DFT results

At the r²SCAN+U level, ZnV2O6 [C2] shows a computed band gap of 3.44 eV. In the lab, ZnV2O6 (C2/m) shows a band gap of 2.09 eV (powder, diffuse reflectance).
At the HSE06 level, ordered PbTe0.8Se0.2 [I4/mmm] shows a computed band gap of 0.86 eV.
According to PBE, Tm3Pt4Al4 [Immm] (remark: 4f levels left out) has a computed band gap of 0.00 eV.
At the PBE level, TlSbBr4 [P2/c] shows a computed band gap of 2.24 eV.
At the r2SCAN level, calcium (Ca) [P6/mmm] shows a computed band gap of 0.00 eV. As measured, Ca (Fm-3m) has a band gap of 0 eV (a metal, no gap).
According to r²SCANh, Cs4BiO3I [R3m] has a computed band gap of 2.93 eV.
According to r2SCAN, AcThPS3 [P21/m] has a computed band gap of 0.39 eV.
According to HSE06, indium fluoride (InF3) [R-3c] has a computed band gap of 6.51 eV. In experiments on it, the band gap is 8.2 eV.
At the HSE06 level, CaBe4O5 [Cmc21] shows a computed band gap of 7.12 eV.
According to HSE06 with spin-orbit coupling, K2SnBr6 [P-31m] has a computed band gap of 2.77 eV.
At the HSE06 level, AgTaS2 [P63mc] shows a computed band gap of 0.10 eV.
At the r2SCAN level, BaNi2F6 [Fm-3m] shows a computed band gap of 3.25 eV.
According to PBE, PbGa2O4 [Ama2] has a computed band gap of 3.46 eV.
At the DD-r²SCANH with spin-orbit coupling level, barium chloride fluoride (BaClF) [F-43m] shows a computed band gap of 9.80 eV.
At the HSE06 level, AgAuF6 [I41/acd] shows a computed band gap of 1.56 eV.
At the HSE06 level, TlSrI3 [Cmcm] shows a computed band gap of 4.13 eV.
At the r²SCAN+rVV10 level, Ca2CrCl6 [P-1] shows a computed band gap of 1.67 eV.
According to HSE06, BeSiO3 [C2221] has a computed band gap of 7.83 eV.
According to HSE06, IrGa3 [P42/mnm] has a computed band gap of 0.17 eV.
According to HSE06, tin thiohypodiphosphate (Sn2P2S6) [Cmc21] has a computed band gap of 3.07 eV.
According to r2SCAN, Eu2PH2 [P-3m1] has a computed band gap of 0.00 eV.
According to PBE, W3SbS4Br [P31m] has a computed band gap of 1.22 eV.
At the r2SCAN level, VPdAs [Pnma] shows a computed band gap of 0.00 eV.
According to r²SCANh, BaAc2SeF6 [P-3m1] has a computed band gap of 4.63 eV.